{"formula": "ZrPbPBr", "case": "sheet, +1.6% biaxial strain in its plane", "xc": "DFT (PBEsol)", "calculated energy band gap [eV]": 0.00}
{"formula": "trigonal InGaAlSb3", "sg": "P3m1, trigonal", "case": "+2.25% strain applied along the [1-100] axis", "xc": "r2SCAN meta-GGA", "remark": "doubtful: so small a gap may close between the k-points", "calculated energy band gap [eV]": 0.07}
{"formula": "trigonal ordered In0.25Ga0.75Se", "sg": "P3m1, trigonal", "case": "biaxially strained by -1% in the (0001) plane", "xc": "HSE06+D3(BJ)", "calculated energy band gap [eV]": 1.61}
{"formula": "monoclinic BiSb3Se4Te2", "sg": "Pm, monoclinic", "case": "biaxially strained by +2.4% in the (001) plane", "xc": "GW (G0W0@PBE)", "calculated energy band gap [eV]": 0.37}
{"formula": "monoclinic MgZnSi2N4", "sg": "Pc, monoclinic", "case": "P = 5 GPa", "xc": "HSE06@PBE", "calculated energy band gap [eV]": 5.23}
{"formula": "orthorhombic Zn3CTe", "sg": "Pmmm, orthorhombic", "case": "P = 4 GPa", "xc": "DFT (PBE)", "calculated energy band gap [eV]": 0.00}
{"formula": "rhombohedral Co3Sn2Te2", "sg": "R-3m, rhombohedral", "xc": "DFT-LDA", "calculated energy band gap [eV]": 0.00}
{"formula": "BaSb2Te4", "case": "sheet", "xc": "DFT (PBE)", "calculated energy band gap [eV]": 0.79}
{"formula": "NbOBrI", "case": "sheet", "xc": "DFT (PBE)", "calculated energy band gap [eV]": 0.99}
{"formula": "rhombohedral LiICl2", "sg": "R-3m, rhombohedral", "xc": "HSEsol", "calculated energy band gap [eV]": 2.61}
{"formula": "tetragonal MgCdPb2O4", "sg": "P4mm, tetragonal", "xc": "rev-vdW-DF2", "calculated energy band gap [eV]": 1.13}
{"formula": "rhombohedral Ge5Si9", "sg": "R3m, rhombohedral", "case": "biaxially strained by +3% in the (10-10) plane", "xc": "GFN1-xTB (tight binding)", "remark": "doubtful: the gap is so narrow that the bands may be crossed or inverted", "calculated energy band gap [eV]": 0.05}
{"formula": "monoclinic TaW6", "sg": "C2/m, monoclinic", "xc": "DFT (PBE)", "calculated energy band gap [eV]": 0.00}
{"formula": "tetragonal Sr2ZrSnO6", "sg": "P4/mmm, tetragonal", "xc": "HSE06@PBE", "calculated energy band gap [eV]": 5.75}
{"formula": "tetragonal ordered Sc0.5Al0.5N", "sg": "P4/mmm, tetragonal", "case": "+1.6% biaxial (100) strain at constant perpendicular cell length", "xc": "GW (G0W0@PBEsol)", "calculated energy band gap [eV]": 1.77}
{"formula": "trigonal ordered Mg0.5Zn0.5O", "sg": "P3m1, trigonal", "case": "biaxially strained by +2% in the (0001) plane", "xc": "GW (G0W0@PBE)", "calculated energy band gap [eV]": 3.34, "experiment": "Mg0.5Zn0.5O (alloy, P63mc): band gap 4.5 eV (film)"}
{"formula": "Sn6SbAs3", "sg": "R-3m", "xc": "r2SCAN+D3(BJ)", "calculated energy band gap [eV]": 0.00}
{"formula": "rhombohedral Na2NbBiO6", "sg": "R-3, rhombohedral", "xc": "HSE06@PBE", "calculated energy band gap [eV]": 2.72}
{"formula": "hexagonal Ti3ReS8", "sg": "P-6m2, hexagonal", "case": "lattice fixed to that of Mo3ReS8", "xc": "WC", "calculated energy band gap [eV]": 0.00}
{"formula": "orthorhombic AgCu2Sn", "sg": "Pmm2, orthorhombic", "xc": "LAK", "calculated energy band gap [eV]": 0.00}
{"formula": "4H-SiC", "sg": "P63mc", "case": "-0.8% biaxial strain in the (0001) plane", "xc": "GW (G0W0@PBE)", "calculated energy band gap [eV]": 3.01, "experiment": "unstrained SiC (4H, P63mc): band gap 3.3 eV"}
{"formula": "rhombohedral Sb10Te3", "sg": "R-3m, rhombohedral", "case": "biaxially strained by +3% in the (0001) plane", "xc": "DFT (PBEsol)", "calculated energy band gap [eV]": 0.00}
{"formula": "trigonal NbVC", "sg": "P3m1, trigonal", "case": "biaxially strained by +3% in the (11-20) plane", "xc": "r2SCAN meta-GGA", "calculated energy band gap [eV]": 0.00}
{"formula": "AlGaSb2", "sg": "P3m1", "xc": "GW (G0W0@PBE)", "calculated energy band gap [eV]": 0.74}
{"formula": "tetragonal B2NAs", "sg": "P-4m2, tetragonal", "case": "+1% biaxial (110) strain at constant perpendicular cell length", "xc": "HSE06 hybrid DFT", "calculated energy band gap [eV]": 0.92}
{"formula": "LaAuAl3", "sg": "I4mm", "case": "at 1.5 GPa", "xc": "PW91", "calculated energy band gap [eV]": 0.00, "experiment": "LaAuAl3 (I4mm) at ambient pressure: band gap 0 eV (a metal, no gap)"}
{"formula": "monoclinic Al2SiO5", "sg": "C2/c, monoclinic", "xc": "HSE06@PBE", "calculated energy band gap [eV]": 7.78, "experiment": "Al2SiO5 (Pnma): band gap 9.1 eV (single crystal, XPS valence edge plus core-level electron energy loss onset)"}
{"formula": "monoclinic ordered Ge0.1Si0.9", "sg": "Cm, monoclinic", "xc": "HSE06@PBE", "calculated energy band gap [eV]": 1.11}
{"formula": "monoclinic In5Al3P7As", "sg": "Cm, monoclinic", "xc": "WC", "calculated energy band gap [eV]": 1.15}
{"formula": "monoclinic YGaAl4N6", "sg": "Cm, monoclinic", "case": "biaxially strained by +0.5% in the (001) plane", "xc": "PBE0@PBE", "calculated energy band gap [eV]": 4.60}
{"formula": "ordered SnS1.5Se0.5", "case": "sheet, +6% uniaxial strain along the shortest lattice vector, other dimensions fixed", "xc": "GLLB-SC", "calculated energy band gap [eV]": 2.13}
{"formula": "MgCdHgSe3", "sg": "P3m1", "case": "-1.6% biaxial strain in the (11-20) plane", "xc": "DFT-LDA", "remark": "doubtful: the gap is so narrow that the bands may be crossed or inverted", "calculated energy band gap [eV]": 0.07}